Computed values

ordered Ga0.25Al0.75N (C2/m) / hybrid DFT (HSE06) / calculated energy band gap: 4.62 eV; vs experimental value: Ga0.25Al0.75N (alloy, wurtzite, P63mc): band gap = 5.25 eV (film, 300 K, deep-UV photoluminescence)